Computed values

crystal & symmetry & case & experimental value & theory & remark & result \\
\hline
NbGe2Sb & P3m1 & on the lattice of VGe2Sb & - & r2SCAN+D3(BJ) & - & electronic density of states near the Fermi level (within about 0.4 eV) 0.509 states/eV per atom \\
SnCdSeTe & P4mm & - & - & GGA-PBEsol & - & theoretical density 6.810 g/cm³; mean nearest-neighbor separation 2.863 angstrom; lattice parameter along the a axis 4.169 angstrom; c 6.142 angstrom; mean distance between the Cd site and its first-shell neighbors 2.765 angstrom \\
Ga4NPAs2 & P-42m & at 2 GPa & - & GGA-PBEsol & doubtful & electronic density of states near the Fermi level (within about 0.2 eV) 0.062 states/eV per atom \\
Al2CS & R3m & +1% uniaxial strain along [11-20] & - & PET-OMAD-S (machine-learned potential) & without LO-TO splitting & highest optical phonon frequency at Γ 725 cm-1 \\
L10 ZnPd & - & +2% uniaxial strain along [100] & - & GGA-PBEsol & without LO-TO splitting & highest optical phonon frequency at Γ 211 cm-1 \\
ZnCd2S3 & P3m1 & on the lattice of Cd2ZnSe3 & - & MACE-MPA-0 (machine-learned potential) & - & K0 26 GPa \\
MoWSe4 & - & sheet & - & HSE06@PBE & - & theoretical band gap 2.1 eV \\
BiHgAg2 & F-43m & - & - & PBE+D3(BJ) & - & E_form 0.2 eV/atom \\
VPtMgO4 & Imma & - & - & PBE+U & - & largest single-site spin moment (m_max) 1.940 μB \\
NbHfC2 & R-3m & - & - & GGA-PBE & - & mean atomic volume 12 Å³/atom \\
ZrSSe & P-3m1 & at 2 GPa & - & rev-vdW-DF2 & - & mean atomic volume 23 Å³/atom \\
Fe4Ni & Fmmm & +2% biaxial strain in the (001) plane, other dimensions held & unstrained Fe0.8Ni0.2 (alloy): saturation moment per atom = 2.22 μB & GGA-PBEsol & - & magnetization M 2.0 μB per atom \\
CrBiO3 & R32 & -2% uniaxial strain along [0001] & unstrained CrBiO3 (C2/c): volume = 11.79 Å³/atom (130 K, diffraction) & PET-OMat-S (machine-learned potential) & - & mean atomic volume 13 Å³/atom \\
Pt2S2SeTe & Cm & - & - & DFT-LDA & - & mean atomic volume 19 Å³/atom \\
AlIn5P2As4 & Pm & - & - & PET-MAD-S 1.6 (machine-learned potential) & - & lowest zone-centre optic mode frequency (negative when imaginary) 43.94 cm-1 \\
Ge2Si & P3m1 & - & - & HSE06@PBE & - & theoretical lowest direct band-gap energy E_dir 1.355 eV \\
ordered GeS1.75Se0.25 & R3m & - & - & GGA-PBE & doubtful: the gap is so narrow that the bands may be crossed or inverted & theoretical lowest direct band-gap energy E_dir 0.194 eV \\
CrWSi4 & Cmmm & -1.6% biaxial strain in the (001) plane & - & DFT-LDA & - & lattice parameter along the a axis 4.358 angstrom; b-axis lattice constant 7.519 angstrom; c 4.445 angstrom; theoretical density 7.939 g/cm³; mean nearest-neighbor separation 2.485 angstrom; shortest Si–neighbor distance in the first coordination shell 2.450 angstrom \\
Al2PAs & R3m & -1% biaxial strain in the (0001) plane & - & GFN1-xTB (tight binding) & - & E_strained − E_unstrained 2.025 meV per atom; direction-averaged in-plane stress σip (positive for tension) -1.542 GPa \\
Si2CSn & R3m & at 8 GPa & - & rev-vdW-DF2 & - & relative volume variation -9.217 % \\
HfGeSi2O8 & C2 & - & - & MACE-MPA-0+D3(BJ) (machine-learned potential) & - & mean atomic volume 16 Å³/atom \\
TiZrBa2O6 & P4mm & +2% uniaxial strain along [100] & unstrained TiZrBa2O6 (alloy, Pm-3m): band gap = 3.3 eV (diffuse reflectance) & GW (G0W0@PBE) & - & theoretical band gap 4.0 eV \\
Nb3TaC3 & R3m & +1.5% biaxial strain in the (0001) plane & - & r²SCAN & - & mean atomic volume 13 Å³/atom \\
Hf2PbBaO6 & Pmm2 & - & - & MACE-MPA-0+D3(BJ) (machine-learned potential) & - & mean atomic volume 15 Å³/atom \\